Calculated properties

CrMnS2Cl (space group Pnma, orthorhombic) / r²SCAN+rVV10 / highest magnetic moment on any atom: 4.07 μ_B / saturation magnetisation μ_0M_s: 0.00 T / energy by which FM order is favored over the best competing order: -29 meV per magnetic atom
PbCaSr (space group F-43m, cubic) / r2SCAN / magnetization M: 0.00 μB per atom
AuAl5Po8 (space group P-42m) / HSE06 / computed minimum direct energy gap: 0.69 eV
ordered ScSb0.5As0.5 (space group R-3m, rhombohedral) / the RPA on formation and cohesion (on PBEsol's orbitals) / RPA energy of formation ΔEf: -1.26 eV/atom / cohesive energy E_coh from ACFDT-RPA: 4.45 eV/atom
Ga3KRb (space group I4/mmm, tetragonal) / HSE06 / computed minimum direct energy gap: 0.72 eV
BaPdSn3 (space group I4mm) / PBE / computed VBM–CBM gap: 0.00 eV
Na3PO4 (space group Pmn21) / PBE / magnetization M: 0.00 μB per atom
LuBrF2 (space group Cmcm, orthorhombic) / HSE06+D3 / volume per atom: 20.5 Å^3/atom
KInS2 (space group P41212) / r2SCAN / magnetization M: 0.00 μB per atom
Mn2CaP2 (space group P-3m1, trigonal) / r²SCAN+rVV10 / D_calc: 3.65 g/cc / cohesive energy: 4.24 eV/atom
K5RbO2Cl2 (space group Amm2, orthorhombic) / r²SCAN+rVV10 / D_calc: 2.38 g/cc / signed distance to the hull of all other phases (positive above): 38 meV per atom / cohesive energy: 2.98 eV/atom
SiClF3 (space group P21/c) / r²SCAN+rVV10 / D_calc: 2.27 g/cc / cohesive energy: 4.67 eV/atom
iron oxyfluoride (space group Pmmn, orthorhombic) / r²SCAN+rVV10 / highest magnetic moment on any atom: 3.83 μ_B / saturation magnetisation μ_0M_s: 0.00 T / energy by which FM order is favored over the best competing order: -195 meV per magnetic atom [measured: FeOF (P42/mnm): ordered moment = 4.8 μB (for Fe, 4.2 K)]
ReK3O5 (space group R-3, rhombohedral) / r2SCAN / ΔHf: -1.75 eV/atom
Ni2In-type strontium fluoride (space group P6_3/mmc, hexagonal) / HSE06 / computed VBM–CBM gap: 8.29 eV
Ni4Hf3Sb4 (space group P-43m, cubic) / HSE06 / computed minimum direct energy gap: 1.29 eV
HfLu2O4F2 (space group P-3m1, trigonal) / HSE06 / ΔHf: -3.80 eV/atom
Li4ThGeN4 (space group P21/m) / HSE06 / computed VBM–CBM gap: 2.80 eV
TcReSr2O6 (space group P2_1/c, monoclinic) / r2SCAN / highest magnetic moment on any atom: 1.42 μ_B / saturation magnetisation μ_0M_s: 0.00 T
K2Te2 (space group P-62m) / r²SCAN+rVV10 / magnetization M: 0.00 μB per atom
Pt2Na3RbC4 (space group P2_1/m, monoclinic) / r²SCAN+rVV10 / volume per atom: 19.6 Å^3/atom
In2Zn3S6 (space group P3m1, trigonal) / DD-RSH-CAM with spin-orbit coupling / computed VBM–CBM gap: 1.10 eV [measured: band gap = 2.74 eV (powder, diffuse reflectance)]
Pd6LuCaGe (space group R3m, rhombohedral) / PBEsol / ΔHf: -0.74 eV/atom
cubic Laves phase Rh2Sr / r2SCAN / volume per atom: 19.0 Å^3/atom